When Nb9C8 (P-31m) is calculated with DFT (PBEsol), the theoretical energy gap is 0.00 eV.
We ran HSE06 hybrid DFT on Tl3SbS3 (R3m) and found that its theoretical energy gap is 1.11 eV. As measured, Tl3SbS3 (R3m) has a band gap of 1.78 eV (optical spectroscopy).
We ran r2SCAN+rVV10 on Bi2Li4KI (P4/mmm) and found that its theoretical energy gap is 0.00 eV.
We ran r2SCAN+rVV10 on Ag2KP (Fddd) and found that its theoretical energy gap is 0.87 eV.
When TlCl (Cmcm) is calculated with DD-r2SCANH with spin-orbit coupling, the theoretical energy gap is 3.47 eV. In the lab, TlCl (Pm-3m) shows a band gap of 3.2 eV (single crystal, luminescence excitation spectra).
When Li3ThC3N9 (R-3m) is calculated with HSE06 hybrid DFT, the theoretical energy gap is 4.84 eV.
When CoScB2O6 (P21/c) is calculated with HSE06 hybrid DFT, the theoretical energy gap is 3.40 eV.
When Cs2SiAs2 (Ibam) is calculated with HSE06 hybrid DFT, the theoretical energy gap is 1.78 eV.
We ran HSE06 hybrid DFT on AlYN2 (P3m1) and found that its theoretical energy gap is 3.52 eV.
We ran HSE06 hybrid DFT on MgKAs (F-43m) and found that its theoretical energy gap is 1.35 eV.
We ran HSE06 hybrid DFT on AgCl (P63/mmc) and found that its theoretical energy gap is 2.39 eV. As measured, AgCl (Fm-3m) has a band gap of 3.33 eV.
We ran HSE06 hybrid DFT on SrGeSe2 (P21/c) and found that its theoretical energy gap is 2.01 eV.
We ran HSE06 hybrid DFT on Cs3AsO4 (R3m) and found that its theoretical energy gap is 5.11 eV.
We ran r2SCAN+rVV10 on BiSI (Pnma) and found that its theoretical energy gap is 2.00 eV. Measurements on it find a band gap of 1.59 eV.
When La3MoO6(BO3) (P63) is calculated with HSE06 hybrid DFT, the theoretical energy gap is 3.90 eV.
We ran HSE06 hybrid DFT on Ge3As2Te6 (R-3m) and found that its theoretical energy gap is 0.40 eV.
We ran HSE06 hybrid DFT on TlBO3 (R-3c) and found that its theoretical energy gap is 2.22 eV.
When OsSi2 (I4/mmm) (treated as non-magnetic) is calculated with r2SCAN meta-GGA, the theoretical energy gap is 0.00 eV. Experimentally, OsSi2 (Cmce) has a band gap of 1.4 eV (approximate, from intrinsic conduction, high-temperature resistivity).
When TaCaLi3O5 (P1) is calculated with r2SCAN meta-GGA, the theoretical energy gap is 4.38 eV.
When PbSrS2 (R-3m) is calculated with DD-r2SCANH with spin-orbit coupling, the theoretical energy gap is 2.42 eV.
We ran HSE06 hybrid DFT on SbSeBr (Pnma) and found that its theoretical energy gap is 1.92 eV. Experiment gives it a band gap of 1.84 eV (SbSI type).
We ran r2SCAN meta-GGA on ZrLuTlF10 (P21) and found that its theoretical energy gap is 3.68 eV.
When GaBiO3 (R3c) is calculated with HSE06 hybrid DFT, the theoretical energy gap is 4.44 eV.
We ran HSE06 hybrid DFT on Zn2P2S6 (C2/m) and found that its theoretical energy gap is 3.12 eV. In the lab, it shows a band gap of 3.5 eV.